DFT-r2SCAN predicts that Ir9NiV2 (No. 123) has a volume of 13.7 Å³ per atom. DFT-r2SCAN gives Ir6MoTi5 (No. 71) a volume of 14.8 Å³ per atom. DFT-r2SCAN gives Nb2ZrSb (No. 63) a volume of 20.4 Å³ per atom. DFT-r2SCAN gives Rh2PtK2O6 (No. 12) a volume of 13.7 Å³ per atom. DFT-r2SCAN gives AlOsFeNb (No. 216) a volume of 13.9 Å³ per atom. DFT-r2SCAN gives CoW3B3 (No. 63) a volume of 10.2 Å³ per atom. In the lab, it shows a volume of 10.24 Å³/atom (diffraction). DFT-r2SCAN predicts that Ga3Rh4La2Ge (No. 115) has a volume of 18.8 Å³ per atom. DFT-r2SCAN gives AlLaGe2O7 (No. 14) a volume of 12.5 Å³ per atom. r²SCAN+rVV10 predicts that U2Rb2S5 (No. 64) has a volume of 25.9 Å³ per atom. DFT-r2SCAN gives Au6Sr2SiAs (No. 59) a volume of 22.8 Å³ per atom. DFT-r2SCAN predicts that Al5CuSe8 (No. 5) has a volume of 23.9 Å³ per atom. DFT-r2SCAN gives BiIn2Pd8 (No. 123) a volume of 17.2 Å³ per atom. r²SCAN+rVV10 gives MnBa3As3 (No. 64) a volume of 32.4 Å³ per atom. DFT-r2SCAN predicts that SrZn3In9 (C2/m) has a volume of 24.5 Å³ per atom. DFT-r2SCAN gives MnAg2Au (I4/mmm) a volume of 16.9 Å³ per atom. DFT-r2SCAN predicts that SnPu2Na3S6 (No. 12) has a volume of 23.7 Å³ per atom. r²SCAN+rVV10 predicts that C6H6CdN4 (No. 2) has a volume of 12.0 Å³ per atom. DFT-r2SCAN gives Ru5Zr4Ca (No. 123) a volume of 17.8 Å³ per atom. DFT-r2SCAN gives Cu5Ge2Se7 (No. 5) a volume of 21.3 Å³ per atom. r²SCAN+U gives PaRuV2O8 (Cmmm) a volume of 11.3 Å³ per atom. DFT-r2SCAN gives FeY6As2 (No. 26) a volume of 25.2 Å³ per atom. DFT-r2SCAN predicts that Fe (Fd-3m) has a volume of 12.3 Å³ per atom. Experiment gives Fe (Im-3m) a volume of 11.78 Å³/atom (diffraction). DFT-r2SCAN predicts that Cu3SbSe4 (No. 31) has a volume of 22.6 Å³ per atom. As measured, Cu3SbSe4 (I-42m) has a volume of 22.59 Å³/atom (diffraction). DFT-r2SCAN predicts that PtTi6Se2 (No. 189) has a volume of 16.3 Å³ per atom. r²SCAN+rVV10 predicts that C10H24Cl2GeP2 (No. 15) has a volume of 9.4 Å³ per atom. DFT-r2SCAN predicts that Rh6Sc2C (No. 225) has a volume of 13.9 Å³ per atom. DFT-r2SCAN gives TiSc3Ag3Se8 (No. 166) a volume of 22.9 Å³ per atom. r²SCAN+rVV10 gives LiH2I (No. 63) a volume of 19.8 Å³ per atom. r²SCAN+U predicts that Fe2O4B (No. 26) has a volume of 9.9 Å³ per atom. As measured, Fe2O4B (P21/c) has a volume of 9.83 Å³/atom (diffraction). r²SCAN+rVV10 predicts that Sb16Se3 (R-3m) has a volume of 29.7 Å³ per atom. DFT-r2SCAN gives Y6RuRh5 (Cmmm) a volume of 19.9 Å³ per atom. DFT-r2SCAN gives double perovskite BiLuBa2O6 a volume of 15.5 Å³ per atom.